First-principles data

| crystal | space group | theory | atomic volume [Å^3/atom] | experiment |
|---|---|---|---|---|
| NiRhSc2 | No. 123 | HSE06 | 16.1 | - |
| Mo | No. 229 | LDA | 15.1 | volume = 15.57 Å³/atom (diffraction) |
| S2Zr | No. 166 | rVV10 | 23.3 | - |
| Mo3TaTi2 | No. 123 | r²SCAN | 16.1 | - |
| Al2As5BGa2 | No. 160 | PET-OMat-S+D3(BJ) (machine-learned potential) | 21.0 | - |
| In3Ir2Ta3 | No. 189 | r²SCAN | 18.2 | - |
| C4Hf3Ti | No. 123 | PET-MAD-S 1.6 (machine-learned potential) | 12.0 | - |
| CaH2 | No. 225 | mBEEF | 14.0 | CaH2 (Pnma): volume = 11.98 Å³/atom (diffraction) |